Calculated properties

Formula  Symmetry  Method  Remark  Result  measured
Mg5Bi intermetallic  Pmmn, #59  r²SCAN  -  width of the energy range where the principal components of Re ε differ in sign 0.00 eV; average interband ε₂ between 800 and 2500 nm 71  -
Y2NiSn6 intermetallic  Cmmm, #65  r²SCAN  -  mean Bader effective charge QB of Y 1.55 e; mean Bader effective charge QB of Ni -0.53 e; mean Bader effective charge QB of Sn -0.43 e  -
Mg3HfRh4 intermetallic  P4/mmm, #123  r²SCAN  -  ε2^inter(0.5 eV) 41; ε2^inter(0.75 eV) 42; ε2^inter(1 eV) 25; ε2^inter(1.25 eV) 19; ε2^inter(1.5 eV) 21; ε2^inter(2 eV) 20  -
(HPOCl3)(AsF6)  Pnma  r2SCAN+rVV10  -  occupation n_1s per H atom 0.3; centroid of the occupied H 1s PDOS (E_VBM = 0) -7.71 eV; occupation n_4s per As atom 0.6; centroid of the occupied As 4s PDOS (E_VBM = 0) -8.83 eV; occupation n_4p per As atom 0.9; centroid of the occupied As 4p PDOS (E_VBM = 0) -5.03 eV  -
Ni12AlSn3 intermetallic  P4/mmm, #123  r²SCAN  -  mean Bader effective charge QB of Ni -0.31 e; mean Bader effective charge QB of Al 1.99 e; mean Bader effective charge QB of Sn 0.58 e  -
gold rhodium sulfide (AuRhS2)  C2/c, #15  r²SCAN  -  mean Bader effective charge QB of Au 0.18 e; mean Bader effective charge QB of Rh 0.64 e; mean Bader effective charge QB of S -0.41 e  -
Mn2P  P4/nmm  r²SCAN  -  shortest Mn–P distance 2.34 Å  -
Mn2OsC6N6  P-31m, #162  r²SCAN  -  conduction-band density-of-states effective mass 2.2 mₑ; Nc at 300 K 8e+19 per cm³; ΔE to next CB (same spin) 0.24 eV; hole effective mass mh* 1.6 mₑ; hole density-of-states effective mass 3.9 mₑ; VB effective density of states at 300 K 1.9e+20 per cm³  -
copper chromium oxide (CuCrO3)  C2/m, #12  HSE  -  largest sphere-integrated Cr moment magnitude 1.77 μ_B; largest sphere-integrated Cu moment magnitude 0.76 μ_B; largest sphere-integrated O moment magnitude 0.19 μ_B  -
NiSn  P6/mmm  r²SCAN  -  volume per atom 17.0 Å^3/atom  NiSn (P63/mmc): volume = 18.18 Å³/atom (diffraction)
C5H6N2OS  P21/c  HSE  -  calculated lowest direct bandgap 3.79 eV; calculated SOC-corrected band gap 3.73 eV  -
rubidium potassium iridium chloride (Rb2KIrCl6)  P-3m1, #164  r2SCAN+rVV10  -  spin-orbit-corrected cohesive energy E_coh 3.41 eV per atom  -
SrCu5P3  Cmcm  r²SCAN  -  occupation n_3d per Cu atom 9.7; occupied Cu 3d band center relative to the Fermi level -3.48 eV; occupation n_3p per P atom 4.3; occupied P 3p band center relative to the Fermi level -4.07 eV  -
NpI4  C2/c  HSE  -  calculated band gap 1.53 eV  -
Ca3Fe4P4  I-43m  r2SCAN shifted to the HSE06 gap  -  refractive index in the long-wavelength limit 4.41; optical dielectric constant 19.5; real part of the complex refractive index at 589 nm 3.29; direct absorption onset at α = 1 μm⁻¹ 1.15 eV; calculated absorption onset energy minus bandgap 0.10 eV; direct absorption onset at α = 10 μm⁻¹ 1.19 eV  -
yttrium cobalt boride (YCo3B2)  P6/mmm, #191  r²SCAN  -  largest spin magnetic moment in an atom-centered sphere 0.62 μ_B  -
Ta5Ni4P4  I4/m  r²SCAN  metallic, and in good metals electrons carry most of the heat  bulk/shear modulus ratio 1.96; speed of longitudinal sound waves 5.76 km/s; transverse sound velocity 3.17 km/s; mean acoustic wave velocity 3.54 km/s; TD 446 K; minimal lattice thermal conductivity (k_min) 1.2 W/m-K  -
potassium thallium beryllium chloride (KTlBe2Cl6)  C2/c, #15  r2SCAN+rVV10  -  formation energy relative to the convex hull 65 meV/atom; cohesive energy (E_coh) 3.60 eV per atom; ρ_calc 2.89 g/cc; formation energy with SOC -1.686 eV per atom  -
K2SiCl6  Fm-3m, #225  r2SCAN+rVV10  -  conduction-band density-of-states effective mass 0.52 mₑ; Nc at 300 K 9.4e+18 per cm³; energy difference between the first and second conduction bands 3.03 eV; hole effective mass mh* 1.8 mₑ; hole density-of-states effective mass 7.0 mₑ; VB effective density of states at 300 K 4.6e+20 per cm³  -
potassium mercury fluoride (KHgF4)  I4/mcm, #140  r²SCAN  -  calculated band gap 1.06 eV  -
Hf4GeAs  P4/mcc  r²SCAN  -  DOS at EF 0.34 per eV per atom  -
LaMn2Ge2  I4/mmm  r²SCAN  -  bulk modulus 79 GPa  -
cesium copper gallium fluoride (CsCuGaF6)  Imma, #74  r2SCAN shifted to the HSE06 gap  -  refractive index in the long-wavelength limit 1.46; optical dielectric constant 2.13; real part of the complex refractive index at 589 nm 1.47; long-wavelength birefringence 0.041; optical anisotropy Δn (589 nm) 0.045; Abbe number Vd 83  -
rubidium uranium neptunium telluride (Rb3U2NpTe6)  C2/m, #12  r2SCAN+rVV10  -  shortest Np–Te distance 3.18 Å; shortest U–Te distance 3.19 Å; shortest Rb–Te distance 3.63 Å  -